{"formula": "rhombohedral Co4P4Se3S", "sg": "R3", "xc": "r²SCAN+rVV10", "mean atomic volume [Å^3/atom]": 14}
{"formula": "AlB2-type CaSi2", "sg": "P6/mmm", "xc": "MACE-MPA-0 (machine-learned potential)", "mean atomic volume [Å^3/atom]": 20, "measured": "CaSi2 (P-3m1): volume 22.25 Å³/atom (diffraction)"}
{"formula": "monoclinic Pd3Pt6ScY2", "sg": "C2/m", "case": "+0.75% (010) biaxial strain", "xc": "PET-MAD-S 1.6 (machine-learned potential)", "mean atomic volume [Å^3/atom]": 17}
{"formula": "tetragonal PbZnAg2Te4", "sg": "I-42m", "xc": "MS-PBEl", "mean atomic volume [Å^3/atom]": 33}
{"formula": "monoclinic AlCoSi", "sg": "P21/m", "case": "under an applied pressure of 6 GPa", "xc": "hybrid DFT (HSE06)", "mean atomic volume [Å^3/atom]": 13}
{"formula": "tetragonal Ga2AgNb", "sg": "P4/mmm", "xc": "DFT (LDA)", "mean atomic volume [Å^3/atom]": 15}
{"formula": "cubic WC", "xc": "hybrid DFT (HSE06)", "mean atomic volume [Å^3/atom]": 10, "measured": "WC (P-6m2): volume 10.38 Å³/atom (300 K, diffraction)"}
{"formula": "SnSeTe", "sg": "P-3m1", "xc": "rVV10", "mean atomic volume [Å^3/atom]": 29}
{"formula": "tetragonal Pd2La2PNO2", "sg": "P4mm", "xc": "DFT (r2SCAN)", "remark": "doubtful: this method may have relaxed the cell to another structure than the given one", "mean atomic volume [Å^3/atom]": 18}
{"formula": "In2Al3As3Bi2", "sg": "R3m", "xc": "PET-OMat-S (machine-learned potential)", "mean atomic volume [Å^3/atom]": 29}
{"formula": "hexagonal Ni3La2Ge", "sg": "P-6m2", "xc": "HISS+SOC", "mean atomic volume [Å^3/atom]": 20}
{"formula": "trigonal SnSiGe2", "sg": "P3m1", "case": "uniaxial strain ∥ [1-100]: +1.5%", "xc": "PET-OMat-S (machine-learned potential)", "mean atomic volume [Å^3/atom]": 26}
{"formula": "PdBi2", "sg": "Cmce", "xc": "DFT (r2SCAN)", "mean atomic volume [Å^3/atom]": 26, "measured": "PdBi2 (I4/mmm): volume 24.46 Å³/atom (diffraction)"}
{"formula": "monoclinic Cd2MgO3", "sg": "Cc", "xc": "DFT (r2SCAN)", "mean atomic volume [Å^3/atom]": 15}
{"formula": "rhombohedral HfLa2MgO6", "sg": "R-3", "xc": "DFT (r2SCAN)", "mean atomic volume [Å^3/atom]": 13}
{"formula": "Sr6SnO8", "sg": "Fm-3m", "xc": "DFT (r2SCAN)", "mean atomic volume [Å^3/atom]": 17}
{"formula": "alpha-InCuSe2", "xc": "DFT-PBEsol", "mean atomic volume [Å^3/atom]": 24, "measured": "volume 24.24 Å³/atom (diffraction)"}
{"formula": "half-Heusler PtTiGe", "case": "uniaxial strain ∥ [111]: +1%", "xc": "DFT-PBEsol", "mean atomic volume [Å^3/atom]": 17}
{"formula": "tetragonal Ga3AlN4", "sg": "I-42m", "xc": "DFT (r2SCAN)", "mean atomic volume [Å^3/atom]": 11}
{"formula": "tetragonal PbZr2HfO8", "sg": "I-42m", "case": "under an applied pressure of 5 GPa", "xc": "r²SCAN+rVV10", "mean atomic volume [Å^3/atom]": 11}
{"formula": "cubic ZrMnF6", "case": "+0.5% (001) biaxial strain", "xc": "DFT-PBEsol", "mean atomic volume [Å^3/atom]": 17}
{"formula": "orthorhombic NiO2F", "sg": "C2221", "xc": "hybrid DFT (HSE06)", "mean atomic volume [Å^3/atom]": 10}
{"formula": "Zn4HgSTe4", "sg": "R3m", "xc": "DFT-PBEsol", "mean atomic volume [Å^3/atom]": 27}
{"formula": "NiAs-type SnPt", "sg": "P63/mmc", "xc": "DFT-PBEsol", "mean atomic volume [Å^3/atom]": 20, "measured": "volume 19.81 Å³/atom (diffraction)"}